First-principles data

crystal; symmetry; functional; result; lab value
aragonite-type strontium carbonate; -; r2SCAN meta-GGA; calculated band gap 5.14 eV; -
FeTa2WO6F6; R-3; r2SCAN+U+rVV10; crystal density 6.19 g/cm³; -
Ag2InGe; P63/mmc; r2SCAN meta-GGA; formation enthalpy 0.16 eV atom⁻¹; -
Mn2SiO6; P42/mnm; HSE06 hybrid DFT; formation enthalpy -2.00 eV atom⁻¹; -
ScAlP2; P3m1; r2SCAN+rVV10; formation enthalpy -1.19 eV atom⁻¹; -
CaCl2F8; C2/c; diffusion Monte Carlo on cohesion (with LDA's fixed nodes); DMC cohesive energy 2.45 eV atom⁻¹; -
BaSi2; Pbcm; LAK; "calculated lowest direct bandgap 1.82 eV; calculated Eg (with SOC) 1.60 eV"; "BaSi2 (Pnma): smallest direct gap 1.39 eV (film, 500 nm, 295 K, direct absorption edge from photocurrent spectrum); BaSi2 (phase not stated): band gap 1.3 eV (indirect, approximate)"
BaMgS2; Pnma; r2SCAN+rVV10; average volume per atom 24.8 Å3/atom; -